First-principles data

MACE-MPA-0 (machine-learned potential) predicts that CdY3C [Pm-3m] (remark: without LO-TO splitting) has an ω_max(Γ) of 278 1/cm.
SevenNet-l3i5 (machine-learned potential) predicts that Ba₄As₂ClBr [P2/m] (lattice parameters set to Sr₄As₂ClBr values) (remark: without LO-TO splitting) has an ω_max(Γ) of 182 1/cm.
rVV10 predicts that Hf2SnSSe5 [Cm] (+1% uniaxial strain along [010]) (remark: without LO-TO splitting) has an ω_max(Γ) of 281 1/cm.
DFT (PBEsol) gives WMoVC3 [P-6] (remark: without LO-TO splitting) an ω_max(Γ) of 671 1/cm.
DFT (r2SCAN) gives ZrTiAg [I4mm] (remark: without LO-TO splitting) an ω_max(Γ) of 250 1/cm.
r2SCAN+D3(BJ)-ATM gives Rb3KI4 [Cmmm] (-3% biaxial strain in the (001) plane, other dimensions held) (remark: without LO-TO splitting) an ω_max(Γ) of 124 1/cm.
DFT (r2SCAN) gives InGa₂PSb₂ [P3m1] (remark: without LO-TO splitting) an ω_max(Γ) of 337 1/cm.
rVV10 predicts that HfMo₄Se₁₀ [P-3m1] (remark: without LO-TO splitting) has an ω_max(Γ) of 276 1/cm.
MACE-MPA-0 (machine-learned potential) gives DyPtSi₃ [I4mm] (remark: without LO-TO splitting) an ω_max(Γ) of 379 1/cm.
DFT (r2SCAN) predicts that In₄PN₂Sb [P-4m2] (remark: without LO-TO splitting) has an ω_max(Γ) of 452 1/cm.
DFT (r2SCAN) gives TaGaP [P4/nmm] (remark: without LO-TO splitting) an ω_max(Γ) of 332 1/cm.
PET-MAD-S 1.6 (machine-learned potential) predicts that In2Al3As5 [I-4m2] (at 4 GPa) (remark: without LO-TO splitting) has an ω_max(Γ) of 398 1/cm.
DFT (PBEsol) predicts that InGa₃P₃Sb [P3m1] ((11-20) plane strained biaxially by +1.6%, remaining dimensions unchanged) (remark: without LO-TO splitting) has an ω_max(Γ) of 345 1/cm.
SevenNet-l3i5 (machine-learned potential) predicts that Y₆Ge₃Se₂S [C2/m] ((001) plane strained biaxially by +1.5%, remaining dimensions unchanged) (remark: without LO-TO splitting) has an ω_max(Γ) of 185 1/cm.
PET-OMAD-S (machine-learned potential) gives Al3As2Sb [P3m1] (remark: without LO-TO splitting) an ω_max(Γ) of 354 1/cm.
GFN1-xTB (tight binding) gives InAl₅As₃P₃ [P3m1] (remark: without LO-TO splitting) an ω_max(Γ) of 427 1/cm.
Experimentally, CdO (rocksalt, Fm-3m) has a highest zone-centre phonon of 262 cm⁻¹ (infrared measurements). DFT (PBEsol) gives CdO [P63mc] (remark: without LO-TO splitting) an ω_max(Γ) of 451 1/cm.
MACE-MPA-0 (machine-learned potential) gives NaLiBe₂Sb₂ [P-3m1] (remark: without LO-TO splitting) an ω_max(Γ) of 427 1/cm.
In experiments on CuSbS2 (orthorhombic chalcostibite, Pnma), the highest zone-centre phonon is 332 cm⁻¹ (film, Raman spectroscopy). PET-OMat-S (machine-learned potential) predicts that chalcostibite CuSbS2 [Pnma] (+2.4% uniaxial strain along [100]) (remark: without LO-TO splitting) has an ω_max(Γ) of 324 1/cm.
MACE-MPA-0 (machine-learned potential) predicts that VNb₃ [Fm-3m] (remark: without LO-TO splitting) has an ω_max(Γ) of 202 1/cm.
In the lab, Si0.75Ge0.25 (diamond-type random alloy, Fd-3m) shows a highest zone-centre phonon of 502 cm⁻¹ (film, 300 K, Raman scattering). DFT (r2SCAN) gives GeSi3 [P-4m2] (remark: without LO-TO splitting) an ω_max(Γ) of 495 1/cm.
hybrid DFT (HSE06) gives L21 NbRu₂Al (+1.5% [111] uniaxial strain, lateral dimensions fixed) (remark: without LO-TO splitting) an ω_max(Γ) of 308 1/cm.
Experimentally, unstrained CuInSe2 (I-42d) has a highest zone-centre phonon of 212 cm⁻¹ (unpolarised far-infrared reflectivity). DFT (PBEsol) predicts that copper indium diselenide (CuInSe₂) [P-4m2] (ε_biax = +1.5% in the (001) plane) (remark: without LO-TO splitting) has an ω_max(Γ) of 201 1/cm.
DFT (r2SCAN) predicts that fluorite-type iron disilicide (ε_biax = -1% in the (111) plane) (remark: without LO-TO splitting) has an ω_max(Γ) of 333 1/cm.
DFT (r2SCAN) gives half-Heusler HfIrSb (remark: without LO-TO splitting) an ω_max(Γ) of 177 1/cm.
SevenNet-0 (machine-learned potential) gives Ni3In2Te2 [R-3m] (remark: without LO-TO splitting) an ω_max(Γ) of 280 1/cm.
DFT (r2SCAN) predicts that MgY₂Rh₂ [Immm] (at 3 GPa) (remark: without LO-TO splitting) has an ω_max(Γ) of 331 1/cm.
r2SCAN+D3(BJ) predicts that Na₃VS₂Se₂ [Cmm2] (remark: without LO-TO splitting) has an ω_max(Γ) of 488 1/cm.
PET-OMat-S (machine-learned potential) gives YPd₂AlGa₂ [P-3m1] (remark: without LO-TO splitting) an ω_max(Γ) of 261 1/cm.
SevenNet-0 (machine-learned potential) predicts that K₃Cd₂Cl₇ [I4/mmm] (lattice parameters set to Rb₃Cd₂Cl₇ values) (remark: without LO-TO splitting) has an ω_max(Γ) of 205 1/cm.
DFT (PBEsol) predicts that Mg₃ZnSeTe₃ [Cm] (ε_biax = -0.75% in the (100) plane) (remark: without LO-TO splitting) has an ω_max(Γ) of 291 1/cm.
DFT (PBEsol) gives FrAgF₅ [C2/m] (remark: without LO-TO splitting) an ω_max(Γ) of 595 1/cm.